First-principles data

## BiCl3 (bismuth chloride), two-dimensional structure
HSE06 results
calculated energy band gap: 4.3 eV

## Pb2TiVO6 (space group Pmm2)
PBE results
remark: doubtful: it includes the strain energy of another functional's geometry
E_f: -2.0 eV per atom

## ScSbSeTe2, sheet
PBE results
remark: doubtful
valence band maximum below the vacuum level: 5.8 eV

## MgCdZn2Si2O8 (space group C2), -1.5% biaxial strain in the (010) plane
PBEsol results
volume per atom: 12 Å^3/atom

## tetragonal F4KMgNa (space group I4mm), -1.2% (001) biaxial strain
revPBE+D3(BJ) results
electron effective mass m*: 0.58 m₀

## BaSrF4 (space group P4/mmm), -1% biaxial strain in the (100) plane
PBE+D3(BJ) results
total energy per atom referenced to zero strain: 1.083 meV atom⁻¹
average of the two in-plane principal stresses (tension taken as positive): -1.017 GPa

## Co4HfZrSi4 (space group Cmmm)
PBE results
volume per atom: 13 Å^3/atom

## rhombohedral Ga4InSb5 (space group R3m), -1% (0001) biaxial strain
PBEsol results
volume per atom: 29 Å^3/atom

## LaScN2 (space group P4/mmm)
LDA results
ρ: 5.999 g cm⁻³
average distance from each atom to its closest neighbor: 2.445 Å
unit-cell parameter a: 3.464 Å
cell length c: 4.889 Å
Sc-site bond length averaged over the 6 nearest neighbours: 2.448 Å

## CsHClF (space group Ima2), -0.5% biaxial strain in the (010) plane
PBEsol results
volume per atom: 24 Å^3/atom

## orthorhombic perovskite barium titanate, +2% (001) biaxial strain
PBE0 results
calculated direct gap Eg,dir: 4.664 eV
lab value: unstrained BaTiO3 (tetragonal, P4mm): smallest direct gap 3.05 eV (single crystal, 298 K, from k^2 extrapolation, optical absorption edge)

## rhombohedral GeSSeSn (space group R3m)
MACE-MPA-0 (machine-learned potential) results
E_f: -0.3 eV per atom

## V2O3 (space group R-3m), +0.8% biaxial strain in the (0001) plane
PBEsol results
density of electronic states g(E) within roughly 0.2 eV on either side of the Fermi level: 0.420 states/eV per atom
total energy per atom referenced to zero strain: 2.228 meV atom⁻¹
average of the two in-plane principal stresses (tension taken as positive): 2.443 GPa

## monoclinic Y2O3 (yttrium oxide) (space group P21/m)
PBE results
ρ: 5.384 g cm⁻³
average distance from each atom to its closest neighbor: 2.262 Å
unit-cell parameter a: 9.160 Å
unit-cell parameter b: 3.405 Å
cell length c: 9.317 Å
interaxial angle β in the conventional cell: 106.5 degrees
lab value: Y2O3 (bcc, Ia-3): density 5.03 g/cm³

## hexagonal HfN2V (space group P-6m2)
PET-MAD-S 1.6 (machine-learned potential) results
remark: without LO-TO splitting
highest-frequency Γ mode without LO–TO splitting: 726 cm^-1

## Ta3NbO10 (space group Pm), -3.6% biaxial strain in the (001) plane, other dimensions held
PBEsol results
direction-averaged hole mass mh (harmonic mean): 2.019 m₀
total energy per atom referenced to zero strain: 57.84 meV atom⁻¹
average of the two in-plane principal stresses (tension taken as positive): -16.74 GPa

## orthorhombic AuCuNiSn (space group Pmm2)
PBEsol results
E_f: -0.1 eV per atom

## orthorhombic CaHf2O6Sr (space group Pmm2)
MACE-MPA-0 (machine-learned potential) results
volume per atom: 14 Å^3/atom

## hexagonal Al2SSe (space group P-6m2)
PBE+D3(BJ) results
K0: 33 GPa

## cubic GeO3Ti
r2SCAN results
ρ: 4.889 g cm⁻³
average distance from each atom to its closest neighbor: 2.086 Å
unit-cell parameter a: 3.854 Å
Ge-site bond length averaged over the 12 nearest neighbours: 2.725 Å

## InGaAl2S6 (space group R3)
MACE-MPA-0+D3(BJ) (machine-learned potential) results
elastic constant C44: 30.67 GPa
νH: 0.328
longitudinal wave speed cL in a polycrystal: 6.126 km s⁻¹
aggregate shear-wave velocity VS: 3.102 km s⁻¹
θD from the mean sound velocity: 392.2 K

## tetragonal O5VW (space group I4mm), in the HfWO5 lattice
PBEsol results
density of electronic states g(E) within roughly 0.2 eV on either side of the Fermi level: 0.367 states/eV per atom
degree of spin polarisation around EF: 75.75 %
largest on-site spin moment: 0.848 μ_B

## rhombohedral Hf3O6Sr (space group R32)
TPSS results
calculated energy band gap: 0.1 eV

## monoclinic AgAl3 (space group C2/m), relaxed from C2/m
PBE+D3(BJ) results
density of electronic states g(E) within roughly 0.2 eV on either side of the Fermi level: 0.368 states/eV per atom
relative energy E_rel (reference: P-1 structure): 0.00 meV atom⁻¹

## PbBi2Nb2O9 (space group I4/mmm)
PBE+D3(BJ) results
unit-cell parameter a: 3.925 Å
cell length c: 24.68 Å
ρ: 8.344 g cm⁻³
average distance from each atom to its closest neighbor: 2.113 Å
lab value: a = 3.887, c = 25.53 Å (diffraction)

## BaSrTi2O6 (space group P4/mmm), -0.8% uniaxial strain along [110]
rigid-ion Morse (force field) results
total energy per atom referenced to zero strain: 0.610 meV atom⁻¹
uniaxial stress σ (positive in tension): -1.989 GPa

## cubic HfO6Pb2Ti (space group Fm-3m), -2.25% (001) biaxial strain
vdW-DF results
calculated direct gap Eg,dir: 2.596 eV

## cubic CsLi2Sb (space group Fm-3m)
r2SCAN results
volume per atom: 28 Å^3/atom

## hexagonal AgAuPd2Zn2 (space group P-6m2)
PBE results
ρ: 11.30 g cm⁻³
average distance from each atom to its closest neighbor: 2.635 Å
unit-cell parameter a: 4.418 Å
cell length c: 5.637 Å
Pd-site bond length averaged over the 14 nearest neighbours: 2.900 Å

## zinc-blende cadmium sulfide (space group F-43m)
PBE results
calculated direct gap Eg,dir: 1.140 eV
lab value: band gap 2.41 eV (cubic)

## rutile GeO2 (space group P42/mnm), +0.8% biaxial strain in the (001) plane
PBE results
out-of-plane strain ε⊥ for the (001) orientation: -0.468 %

## trigonal Se4SnV (space group P-3m1), uniaxially strained by -2% along [11-20]
PBE+D3(BJ) results
density of electronic states g(E) within roughly 0.4 eV on either side of the Fermi level: 0.475 states/eV per atom
degree of spin polarisation around EF: 66.63 %
largest on-site spin moment: 1.308 μ_B
total energy per atom referenced to zero strain: 2.401 meV atom⁻¹
uniaxial stress σ (positive in tension): -1.815 GPa